## monoclinic AgNCO in Pm, No. 6
rev-vdW-DF2 results
cell length a: 3.357 Å
lattice constant b: 6.039 Å
c: 5.633 Å
crystallographic density Dx: 4.539 g/cc
⟨dNN⟩: 1.460 Å
cell angle beta (conventional cell): 106.2 degrees

## UCd2O5 in C2/c, +2% biaxial strain in the (001) plane
DFT (r2SCAN) results
cell length a: 11.88 Å
c: 7.920 Å
crystallographic density Dx: 7.636 g/cc
⟨dNN⟩: 2.092 Å
minimum first-shell coordination distance d_min of Cd: 2.186 Å
lattice strain perpendicular to the (001) planes: -3.127 %

## orthorhombic VMoPt14 in Imm2, No. 44
DFT (r2SCAN) results
cell length a: 5.510 Å
lattice constant b: 9.218 Å
c: 9.557 Å
crystallographic density Dx: 19.69 g/cc
⟨dNN⟩: 2.734 Å

## trigonal ordered HfS0.4Se1.2Te0.4 in P3m1, No. 156, +1.2% (0001) biaxial strain
r²SCAN+D3(BJ) results
cell length a: 3.801 Å
c: 31.17 Å
crystallographic density Dx: 7.177 g/cc
⟨dNN⟩: 2.666 Å
minimum first-shell coordination distance d_min of Te: 2.872 Å
longest Te bond length in the first coordination shell: 2.881 Å

## Hf4ZrS6Se4 in P3m1, at 1 GPa
HSE06+D3 results
cell length a: 3.654 Å
c: 29.84 Å
crystallographic density Dx: 6.319 g/cc
⟨dNN⟩: 2.565 Å
minimum first-shell coordination distance d_min of Zr: 2.539 Å
longest Zr bond length in the first coordination shell: 2.669 Å

## cubic NbCu7 in Fm-3m, No. 225
DFT (PBEsol) results
cell length a: 7.352 Å
crystallographic density Dx: 8.989 g/cc
⟨dNN⟩: 2.599 Å
minimum first-shell coordination distance d_min of Cu: 2.599 Å
longest Cu bond length in the first coordination shell: 2.599 Å

## bcc Fe, uniaxial [111] strain of -0.8%
DFT (PBEsol) results
cell length a: 2.781 Å
crystallographic density Dx: 8.624 g/cc
⟨dNN⟩: 2.392 Å
minimum first-shell coordination distance d_min of Fe: 2.392 Å
longest Fe bond length in the first coordination shell: 2.414 Å
mean lateral strain ε_lat: 0.204 %
lab value: unstrained Fe (Im-3m): density 7.86 g/cm³ (pure); unstrained Fe (bcc, Im-3m): a = 2.86 Å (298 K)

## CoNiGeSi in Pm, -0.5% biaxial strain in the (001) plane
DFT (r2SCAN) results
cell length a: 5.137 Å
lattice constant b: 3.268 Å
c: 5.865 Å
crystallographic density Dx: 7.364 g/cc
⟨dNN⟩: 2.280 Å
minimum first-shell coordination distance d_min of Si: 2.238 Å

## rhombohedral SnB2VO6 in R-3, No. 148, uniaxial [0001] strain of -2.4%
hybrid DFT (HSE06) results
cell length a: 4.891 Å
c: 15.62 Å
crystallographic density Dx: 4.420 g/cc
⟨dNN⟩: 1.542 Å
minimum first-shell coordination distance d_min of V: 1.921 Å
longest V bond length in the first coordination shell: 1.921 Å

## tetragonal V8Au in I4/mmm, No. 139, uniaxial [001] strain of +2%
DFT (r2SCAN) results
cell length a: 8.870 Å
c: 3.153 Å
crystallographic density Dx: 8.094 g/cc
⟨dNN⟩: 2.555 Å
minimum first-shell coordination distance d_min of Au: 2.693 Å
longest Au bond length in the first coordination shell: 3.153 Å

## orthorhombic UCo2Si2 in Fmmm, No. 69
DFT (PBEsol) results
cell length a: 5.418 Å
lattice constant b: 5.423 Å
c: 9.481 Å
crystallographic density Dx: 9.824 g/cc
⟨dNN⟩: 2.399 Å
minimum first-shell coordination distance d_min of Si: 2.261 Å

## trigonal Mg3Zn3S4Se2 in P3m1, No. 156, uniaxial [1-100] strain of +1%
hybrid DFT (HSE06) results
cell length a: 4.011 Å
c: 19.49 Å
crystallographic density Dx: 3.419 g/cc
⟨dNN⟩: 2.406 Å
minimum first-shell coordination distance d_min of S: 2.347 Å
longest S bond length in the first coordination shell: 2.459 Å

## tetragonal Ba2Ag4CuGe3 in P-4m2, No. 115, +0.5% (001) biaxial strain
DFT (r2SCAN) results
cell length a: 4.646 Å
c: 10.55 Å
crystallographic density Dx: 7.197 g/cc
⟨dNN⟩: 2.824 Å
minimum first-shell coordination distance d_min of Ge: 2.630 Å
longest Ge bond length in the first coordination shell: 2.695 Å

## orthorhombic ordered TaNiGe0.5Si0.5 in Pmc2_1, No. 26
DFT (r2SCAN) results
cell length a: 3.704 Å
lattice constant b: 7.086 Å
c: 6.224 Å
crystallographic density Dx: 11.79 g/cc
⟨dNN⟩: 2.413 Å

## ferberite (FeWO4) in P2/c, +0.75% biaxial strain in the (001) plane
DFT (r2SCAN) results
cell length a: 4.713 Å
lattice constant b: 5.729 Å
c: 4.931 Å
crystallographic density Dx: 7.576 g/cc
⟨dNN⟩: 1.895 Å
minimum first-shell coordination distance d_min of O: 1.816 Å
lab value: FeWO4 (P2/c): a = 4.725, b = 5.696, c = 4.95 Å (neutron powder diffraction, on the paper's own axes); unstrained FeWO4 (wolframite, P2/c): density 7.52 g/cm³ (298 K, X-ray diffraction)

## Sb2STe2 in R-3m
r²SCAN+rVV10 results
cell length a: 4.160 Å
c: 29.97 Å
crystallographic density Dx: 5.888 g/cc
⟨dNN⟩: 2.940 Å
lab value: a = 4.168, c = 29.483 Å